First-principles data

BaAg2Se2 in I4/mmm, +2% biaxial strain in the (001) plane / HSE06@PBE / calculated band gap 1.09 eV
Al₄Se₃S in P6̄m2 / PBE+D3(BJ) (remark: doubtful) / lattice constant c 32.26 Å
face-centered cubic tantalum / TPSS / density of states at the Fermi level 1.172 states/eV per atom / mean Fermi velocity 5.785 10⁵ m/s
tetragonal PbTiO3 in P4mm, -0.8% biaxial strain in the (110) plane / DFT-PBEsol (remark: doubtful) / lattice constant c 4.224 Å; vs experiment: unstrained PbTiO3 (tetragonal, P4mm): a = 3.902, c = 4.147 Å
rock salt scandium nitride / DFT-PBE / lattice constant a 4.506 Å / density 4.280 g/cm³ / mean distance to the nearest neighbour 2.253 Å; vs experiment: a = 4.496 Å (face-centred cubic), density 4.21 g/cm³ (cubic, theoretical (fully dense) density)
Na₃HI₂ in P4/mmm / PBE+D3(BJ) / elastic constant C44 -3.33 GPa
InGaSe₂ in I222, +0.5% [010] uniaxial strain / DFT-PBEsol / calculated band gap 0.00 eV
Mo₄SSe₇ in Cm, 1 GPa / GFN1-xTB (tight binding) / hole mass (harmonic mean over directions) 1.142 m_e
Na₂Au₂TeSe in P4mm / PET-MAD-S 1.6 (machine-learned potential) / volume 23.6 Å³/atom
H₂ZnO₂, sheet, in-plane εxx = εyy = +1% / PBE+D3 / energy relative to the unstrained cell 0.964 meV/atom / mean in-plane stress, positive in tension 0.899 N/m
fluorite-type cobalt disilicide in Fm3̄m / PET-MAD-S 1.6 (machine-learned potential) / volume 12.5 Å³/atom; vs experiment: volume 12.87 Å³/atom (diffraction)
TaWN2 in P-6m2 / DFT (LDA) / energy of formation -1.02 eV/atom
YTe3 in Cmcm / PBE+D3(BJ) / lattice constant a 4.290 Å / lattice constant b 25.19 Å / lattice constant c 4.261 Å / density 6.804 g/cm³ / mean distance to the nearest neighbour 3.091 Å / shortest distance from Te to its first shell of neighbours 3.023 Å
Ga2O3 in P-3m1 / MACE-MPA-0 (machine-learned potential) / volume 11.4 Å³/atom; vs experiment: Ga2O3 (C2/m): volume 10.44 Å³/atom (273 K, diffraction)
RhCo₂Ni in Pmm2 / PET-OMat-S (machine-learned potential) / volume 11.8 Å³/atom
Fe₃PtNi₄ in P4/mmm, +1% [001] uniaxial strain / EAM (force field) / energy relative to the unstrained cell 0.298 meV/atom / uniaxial stress, positive in tension 0.873 GPa
NaRbAu₂ in Fm3̄m / PET-OMAD-S (machine-learned potential) / energy of formation 0.01 eV/atom
CsRbClI in P4mm / optB88-vdW / mean electron mass 0.38 m_e
SnPtS2Se2 in Pm, at 4 GPa / PBE+D3(BJ) / lowest optical phonon at the zone centre (negative if imaginary) 96.37 cm⁻¹
TaWS₃Se, sheet / DFT-PBEsol (remark: doubtful) / work function 5.66 eV
MgZn₅Te₆ in Pmm2 / DFT-PBE (remark: doubtful: the cell isn't fully relaxed) / hole mass (harmonic mean over directions) 0.184 m_e
MoCr₃O₈ in P2/m / DFT-PBE (remark: doubtful: it includes the strain energy of another functional's geometry) / energy of formation -1.95 eV/atom
LiFeRhF₆ in P4₂nm / DFT-r2SCAN / largest spin moment on one atom 3.760 μB
ZrSiC2 in P63mc / DFT-PBEsol / volume 13.1 Å³/atom
Hf₂Zr₃VN₆ in C2, -1.5% [010] uniaxial strain / DFT-PBEsol / density of states within about 0.4 eV of the Fermi level 0.384 states/eV per atom / energy relative to the unstrained cell 2.686 meV/atom / uniaxial stress, positive in tension -5.219 GPa
TaWMo in Fmm2, +3% (001) biaxial strain / DFT-PBE / lattice constant a 3.308 Å / lattice constant b 4.726 Å / lattice constant c 13.19 Å / density 14.85 g/cm³ / mean distance to the nearest neighbour 2.720 Å / shortest distance from W to its first shell of neighbours 2.694 Å
zinc blende SnGe, 6 GPa / revPBE / density of states at the Fermi level 0.009 states/eV per atom
thorium titanate (ThTi₂O₆) in C2/m / DFT-PBEsol / calculated band gap 2.99 eV
half-Heusler TbNiSb / LAK / net moment 2.00 μB/atom
SnSiGe₂ in P4̄m2, ε_biax = +2% in the (001) plane, all other strains zero / PBE0 (remark: doubtful: the run may have ended in a false, metastable or unconverged electronic or spin state) / calculated smallest direct gap 0.376 eV
TiPtAl2 in Fm-3m, -1% uniaxial strain along [110] / DFT-PBE / density 8.132 g/cm³ / mean distance to the nearest neighbour 2.690 Å / shortest distance from Al to its first shell of neighbours 2.689 Å / longest distance from Al to its first shell of neighbours 2.712 Å / mean transverse strain 0.344 %
RbKAu₆S₄ in Cm, -2.25% [001] uniaxial strain / DFT-PBE / volume 29.0 Å³/atom